Q: What does GGA-PBEsol give for cubic CsCdCl<sub>3</sub> in Pm-3m, No. 221?
A: The V/N is 28.3 Å³/atom.
As measured, CsCdCl3 (Pm-3m) has a volume of 28.12 Å³/atom (diffraction).

Task: estimate the GGA-PBEsol result for sodium phosphide (NaP<sub>3</sub>) in I4/mcm, No. 140.
Answer: V/N 23.3 Å³/atom

Task: estimate the r2SCAN+rVV10 result for tantalum niobium vanadium nitride (Ta<sub>2</sub>NbVN<sub>4</sub>) in P4mm, No. 99 (remark: not the ground state; doubtful).
Answer: V/N 10.2 Å³/atom

Q: What does GGA-PBEsol give for Sr<sub>3</sub>PBr<sub>3</sub> in Pm-3m, No. 221?
A: The V/N is 32.9 Å³/atom.

Q: What does r²SCAN give for niobium tungsten germanide (NbWGe) in P-62m, No. 189?
A: The V/N is 16.0 Å³/atom.

Task: estimate the HSEsol result for Ta4WRe in P4/mmm.
Answer: V/N 16.6 Å³/atom

Q: What does CHGNet 0.3.0+D3(BJ) (machine-learned potential) give for ordered Cd<sub>0.5</sub>Zn<sub>0.5</sub>Se<sub>0.5</sub>Te<sub>0.5</sub> in I2<sub>1</sub>2<sub>1</sub>2<sub>1</sub>, No. 24?
A: The V/N is 28.2 Å³/atom.

Q: What does GGA-PBEsol give for MgGeN<sub>2</sub> in I-42d, No. 122 (-2.4% biaxial strain in the (110) plane)?
A: The V/N is 11.4 Å³/atom.

Task: estimate the HSE06 result for ordered In<sub>0.2</sub>Ga<sub>0.4</sub>Al<sub>0.4</sub>As in I-4m2, No. 119 (-3% uniaxial strain along [110]).
Answer: V/N 23.7 Å³/atom

Task: estimate the PET-OMat-S (machine-learned potential) result for In<sub>2</sub>SiBi<sub>2</sub> in C2/m, No. 12.
Answer: V/N 29.4 Å³/atom

Q: What does optB88-vdW give for titanium tin platinum selenide (TiSnPtSe<sub>6</sub>) in P3m1, No. 156 (+3.6% biaxial strain in the (0001) plane)?
A: The V/N is 24.3 Å³/atom.

Q: What does MACE-MPA-0 (machine-learned potential) give for ZrTi3N4O2 in Cm?
A: The V/N is 11.9 Å³/atom.

Q: What does LDA give for Ti<sub>3</sub>S<sub>2</sub>Se<sub>4</sub> in P3m1, No. 156 (+1% biaxial strain in the (0001) plane)?
A: The V/N is 19.3 Å³/atom.

Task: estimate the PET-MAD-S 1.6 (machine-learned potential) result for Ni2PdS4 in Cmmm (at 3 GPa).
Answer: V/N 15.1 Å³/atom

Q: What does GGA-PBEsol give for Au3InSnBi in R3?
A: The V/N is 22.7 Å³/atom.

Q: What does HSE06 give for SrPb<sub>4</sub>Se<sub>4</sub>S in Immm, No. 71?
A: The V/N is 29.1 Å³/atom.

Q: What does HSE06 give for gold copper tin antimonide (Au<sub>2</sub>Cu<sub>2</sub>SnSb) in I4mm, No. 107?
A: The V/N is 18.5 Å³/atom.

Q: What does GGA-PBEsol give for Cs<sub>4</sub>AuI<sub>2</sub>Cl in P2/m, No. 10?
A: The V/N is 48.9 Å³/atom.

Q: What does HSE06 give for ordered Sr<sub>0.5</sub>Ca<sub>0.5</sub>F<sub>2</sub> in I4<sub>1</sub>/amd, No. 141?
A: The V/N is 15.0 Å³/atom.

Task: estimate the PET-OMat-S (machine-learned potential) result for AgSn3 in P4/mmm.
Answer: V/N 25.1 Å³/atom

Q: What does MACE-MPA-0 (machine-learned potential) give for LaScOTe<sub>2</sub> in P4/nmm, No. 129?
A: The V/N is 26.0 Å³/atom.

Task: estimate the SCAN result for gallium antimonide (Ga<sub>2</sub>Sb) in P6<sub>3</sub>/mmc, No. 194 (+1.2% uniaxial strain along [0001]).
Answer: V/N 21.7 Å³/atom

Task: estimate the r²SCAN result for Y<sub>4</sub>Ge<sub>2</sub>N in I4/mmm, No. 139.
Answer: V/N 22.8 Å³/atom

Q: What does HSE06 give for CdHg<sub>2</sub>In<sub>3</sub>Sb<sub>3</sub>S<sub>3</sub> in Cm, No. 8 (remark: doubtful: this method may have relaxed the cell to another structure than the given one)?
A: The V/N is 31.4 Å³/atom.